DFT results

Compound & Space group & Theory & Remark & Result & experiment \\
\hline
Ag4Al3In & P-6m2 & PET-OMAD-S (machine-learned potential) & - & shear modulus (VRH average) 21.48 GPa; isotropic Young's modulus in the Voigt–Reuss–Hill (VRH) scheme 59.71 GPa; elastic stiffness coefficient c11 109.3 GPa; elastic stiffness coefficient c12 66.17 GPa; elastic stiffness coefficient c13 86.37 GPa; elastic stiffness coefficient c33 135.8 GPa & - \\
ordered Co2Hf0.5Zr0.5Si2 & P4/mmm & PET-OMat-S (machine-learned potential) & - & shear modulus (VRH average) 98.84 GPa; isotropic Young's modulus in the Voigt–Reuss–Hill (VRH) scheme 250.5 GPa; elastic stiffness coefficient c11 288.1 GPa; elastic stiffness coefficient c12 130.6 GPa; elastic stiffness coefficient c13 118.3 GPa; elastic stiffness coefficient c33 303.2 GPa & - \\
AgTe3 & Im-3m & MACE-MPA-0 (machine-learned potential) & - & shear modulus (VRH average) 19.41 GPa; isotropic Young's modulus in the Voigt–Reuss–Hill (VRH) scheme 51.21 GPa; elastic stiffness coefficient c11 101.3 GPa; elastic stiffness coefficient c12 20.14 GPa; elastic stiffness coefficient c44 11.25 GPa; Hill-averaged Poisson ratio 0.319 & - \\
ordered Mg0.75Zn0.25Se0.5S0.5 & P4/mmm & SevenNet-l3i5 (machine-learned potential) & - & shear modulus (VRH average) 37.44 GPa; isotropic Young's modulus in the Voigt–Reuss–Hill (VRH) scheme 95.90 GPa & - \\
RuNiSi2 & Pmn2_1 & PET-OMat-S (machine-learned potential) & - & shear modulus (VRH average) 96.45 GPa; isotropic Young's modulus in the Voigt–Reuss–Hill (VRH) scheme 247.5 GPa; Hill-averaged Poisson ratio 0.283; aggregate compressional wave velocity V_P 6.794 km/s; transverse elastic wave velocity in the polycrystal 3.736 km/s; Debye temperature derived from elastic moduli 527.7 K & - \\
IrCoSi2 & P2_1 & SevenNet-l3i5 (machine-learned potential) & - & shear modulus (VRH average) 54.16 GPa; isotropic Young's modulus in the Voigt–Reuss–Hill (VRH) scheme 150.8 GPa; Hill-averaged Poisson ratio 0.393; aggregate compressional wave velocity V_P 5.441 km/s; transverse elastic wave velocity in the polycrystal 2.288 km/s; Debye temperature derived from elastic moduli 333.4 K & - \\
Na3S2O & P3 & PBE & doubtful: the cell is unstable against strain in DFT & shear modulus (VRH average) 10.94 GPa; isotropic Young's modulus in the Voigt–Reuss–Hill (VRH) scheme 29.31 GPa; Hill-averaged Poisson ratio 0.339; aggregate compressional wave velocity V_P 4.653 km/s; transverse elastic wave velocity in the polycrystal 2.296 km/s; Debye temperature derived from elastic moduli 283.3 K & - \\
MgLuYAl & F-43m & PET-OMat-S (machine-learned potential) & - & shear modulus (VRH average) 34.01 GPa; isotropic Young's modulus in the Voigt–Reuss–Hill (VRH) scheme 84.33 GPa; elastic stiffness coefficient c11 73.12 GPa; elastic stiffness coefficient c12 44.49 GPa; elastic stiffness coefficient c44 59.91 GPa; Hill-averaged Poisson ratio 0.240 & - \\
cubic BAs & F-43m & PBEsol & - & shear modulus (VRH average) 127.9 GPa; isotropic Young's modulus in the Voigt–Reuss–Hill (VRH) scheme 294.5 GPa; elastic stiffness coefficient c11 277.0 GPa; elastic stiffness coefficient c12 72.90 GPa; elastic stiffness coefficient c44 148.7 GPa; Hill-averaged Poisson ratio 0.152 & shear modulus 128 GPa (zincblende, single crystal, averaged), Young's modulus 388 GPa (cubic, single crystal), C11 285 GPa (zinc blende, single crystal, surface acoustic waves and picosecond ultrasonics), C12 79.5 GPa (zinc blende, single crystal, from C11 and literature bulk modulus), C44 149 GPa (zinc blende, single crystal, 300 K, picosecond ultrasonics with literature bulk modulus), Poisson's ratio 0.22 (cubic) \\
Cu2Ag2In3Sn & Pmm2 & PET-OMat-S (machine-learned potential) & - & shear modulus (VRH average) 16.57 GPa; isotropic Young's modulus in the Voigt–Reuss–Hill (VRH) scheme 45.43 GPa; Γ-point frequency of the computational cell's topmost phonon branch 159.2 cm^-1; mixing energy relative to Cu4In3Sn and Ag4In3Sn in the Pmm2 structure 36.88 meV/atom; Hill-averaged Poisson ratio 0.371; aggregate compressional wave velocity V_P 3.125 km/s & - \\
Ni2Cu3 & C2/m & PET-OMat-S (machine-learned potential) & - & shear modulus (VRH average) 68.50 GPa; isotropic Young's modulus in the Voigt–Reuss–Hill (VRH) scheme 181.2 GPa; Hill-averaged Poisson ratio 0.323; aggregate compressional wave velocity V_P 5.373 km/s; transverse elastic wave velocity in the polycrystal 2.750 km/s; Debye temperature derived from elastic moduli 408.8 K & - \\
Sc2InAl3N6 & P31m & PET-OMat-S (machine-learned potential) & - & shear modulus (VRH average) 68.97 GPa; isotropic Young's modulus in the Voigt–Reuss–Hill (VRH) scheme 179.8 GPa; Γ-point frequency of the computational cell's topmost phonon branch 683.7 cm^-1; mixing energy relative to InAlN2 and ScAlN2 in the P3m1 structure 3.638 meV/atom; Hill-averaged Poisson ratio 0.303; aggregate compressional wave velocity V_P 7.823 km/s & - \\
zinc-blende GaAs & F-43m & PBEsol & - & shear modulus (VRH average) 39.49 GPa; isotropic Young's modulus in the Voigt–Reuss–Hill (VRH) scheme 98.82 GPa; elastic stiffness coefficient c11 104.8 GPa; elastic stiffness coefficient c12 46.87 GPa; elastic stiffness coefficient c44 48.63 GPa; Hill-averaged Poisson ratio 0.251 & shear modulus 46.6 GPa, Young's modulus 118 GPa, C11 120.9 GPa (zincblende), C12 53.8 GPa (cubic, single crystal), C44 59.2 GPa (cubic, single crystal), Poisson's ratio 0.24 \\
In4PN3 & P-43m & PBE & - & shear modulus (VRH average) 41.44 GPa; isotropic Young's modulus in the Voigt–Reuss–Hill (VRH) scheme 109.0 GPa; mixing energy relative to InP and InN in the F-43m structure 121.2 meV/atom; Hill-averaged Poisson ratio 0.315; calculated Vickers hardness (empirical relation) 6.258 GPa; aggregate compressional wave velocity V_P 5.051 km/s & - \\
rhombohedral Bi2Se3 & - & LDA & - & shear modulus (VRH average) 29.31 GPa; isotropic Young's modulus in the Voigt–Reuss–Hill (VRH) scheme 74.07 GPa; elastic stiffness coefficient c11 101.4 GPa; elastic stiffness coefficient c12 29.99 GPa; elastic stiffness coefficient c13 37.56 GPa; elastic stiffness coefficient c33 64.84 GPa & Bi2Se3 (R-3m): Young's modulus 70 GPa (film, on c-plane sapphire, approximate, Berkovich nanoindentation) \\
Ga4Al4N2As5P & Cm & GFN1-xTB (tight binding) & - & shear modulus (VRH average) 34.54 GPa; isotropic Young's modulus in the Voigt–Reuss–Hill (VRH) scheme 87.84 GPa; Γ-point frequency of the computational cell's topmost phonon branch 463.1 cm^-1; mixing energy relative to Ga2Al2NP3 and Ga2Al2NAs3 in the Cm structure -5.420 meV/atom; Hill-averaged Poisson ratio 0.272; calculated Vickers hardness (empirical relation) 5.216 GPa & - \\
Rb2BiSbAl2O7 & P3m1 & SevenNet-0 (machine-learned potential) & - & shear modulus (VRH average) 16.15 GPa; isotropic Young's modulus in the Voigt–Reuss–Hill (VRH) scheme 42.62 GPa; Γ-point frequency of the computational cell's topmost phonon branch 910.6 cm^-1; mixing energy relative to Rb2Sb2Al2O7 and Rb2Bi2Al2O7 in the P-3m1 structure -2.957 meV/atom; Hill-averaged Poisson ratio 0.319; aggregate compressional wave velocity V_P 3.706 km/s & - \\
ZnSiN2 & R3m & PBE & - & shear modulus (VRH average) 90.25 GPa; isotropic Young's modulus in the Voigt–Reuss–Hill (VRH) scheme 229.6 GPa; elastic stiffness coefficient c11 313.4 GPa; elastic stiffness coefficient c12 109.9 GPa & - \\
ordered MgGe0.5Si0.5O3 & R3 & rigid-ion Morse (force field) & - & shear modulus (VRH average) 88.37 GPa; isotropic Young's modulus in the Voigt–Reuss–Hill (VRH) scheme 230.2 GPa; elastic stiffness coefficient c11 382.4 GPa; elastic stiffness coefficient c12 158.6 GPa; elastic stiffness coefficient c13 88.77 GPa; elastic stiffness coefficient c33 327.3 GPa & - \\
V2NbBC2 & P3m1 & MACE-MPA-0 (machine-learned potential) & - & shear modulus (VRH average) 168.2 GPa; isotropic Young's modulus in the Voigt–Reuss–Hill (VRH) scheme 424.5 GPa; Γ-point frequency of the computational cell's topmost phonon branch 619.4 cm^-1; mixing energy relative to V2NbC3 and V2NbB3 in the P-3m1 structure -2.200 meV/atom & - \\
LaLu3N4 & Pm-3m & PET-OMat-S+D3(BJ) (machine-learned potential) & - & shear modulus (VRH average) 117.5 GPa; isotropic Young's modulus in the Voigt–Reuss–Hill (VRH) scheme 286.0 GPa; Γ-point frequency of the computational cell's topmost phonon branch 454.6 cm^-1; Hill-averaged Poisson ratio 0.217; aggregate compressional wave velocity V_P 5.612 km/s; transverse elastic wave velocity in the polycrystal 3.375 km/s & - \\
NiPd3GeSi3 & Pm & PET-OMat-S (machine-learned potential) & - & shear modulus (VRH average) 48.75 GPa; isotropic Young's modulus in the Voigt–Reuss–Hill (VRH) scheme 131.0 GPa; Γ-point frequency of the computational cell's topmost phonon branch 369.6 cm^-1; mixing energy relative to Ni4GeSi3 and Pd4GeSi3 in the Pm structure 22.28 meV/atom & - \\
zincblende CdS & - & PBE & - & shear modulus (VRH average) 17.39 GPa; isotropic Young's modulus in the Voigt–Reuss–Hill (VRH) scheme 47.11 GPa; elastic stiffness coefficient c11 66.83 GPa; elastic stiffness coefficient c12 47.53 GPa; elastic stiffness coefficient c44 25.78 GPa; Hill-averaged Poisson ratio 0.354 & CdS (P63mc): shear modulus 15 GPa, Poisson's ratio 0.364 (isotropic average of measured elastic constants); CdS (hexagonal, P63mc): Young's modulus 42 GPa (293 K, polycrystal average from single-crystal data) \\
NbTi3Si2Ge2 & Pmmm & PET-OMat-S (machine-learned potential) & - & shear modulus (VRH average) 40.72 GPa; isotropic Young's modulus in the Voigt–Reuss–Hill (VRH) scheme 110.3 GPa; Hill-averaged Poisson ratio 0.355 & - \\